DFT results

Compound; Symmetry; Case; Theory; Cell volume per atom [Å³ per atom]; lab value
zinc-blende GaN; F-43m; +0.5% uniaxial strain along [111]; Stillinger-Weber (force field); 11.5; unstrained GaN (P63mc): volume = 11.52 Å³/atom (diffraction)
Ge2InGaTe5; R3m; -; rev-vdW-DF2; 28.4; -
Ge5As3; Pm-3m; -; PET-OMAD-S (machine-learned potential); 19.1; -
Cd2HfZrO6; P4/mmm; -; PBE; 14.0; -
rutile SnO2; -; -; r2SCAN+SOC; 12.1; volume = 11.92 Å³/atom (diffraction)
W2PtAl5; P4/mmm; -; PET-OMat-S (machine-learned potential); 15.4; -
Fe5ZnO8; F-43m; -2.4% uniaxial strain along [110]; PET-OMat-S (machine-learned potential); 11.2; -
ZrHfN2; Pmmn; -; PET-OMat-S (machine-learned potential); 11.9; -
LaSiGeTaO8; I-4m2; biaxially strained by +0.75% in the (100) plane; PBEsol; 12.5; -
BaSe3; P-421m; +0.75% biaxial strain in the (001) plane; vdW-DF-cx; 27.6; unstrained BaSe3 (P-421m): volume = 28.15 Å³/atom (diffraction)
4H-SiC; -; biaxially strained by +4.5% in the (0001) plane; GFN1-xTB (tight binding); 12.2; unstrained SiC (R3m): volume = 10.33 Å³/atom (diffraction)
Sc3Al2InN6; C2/m; biaxially strained by -1.5% in the (001) plane; PBEsol; 10.3; -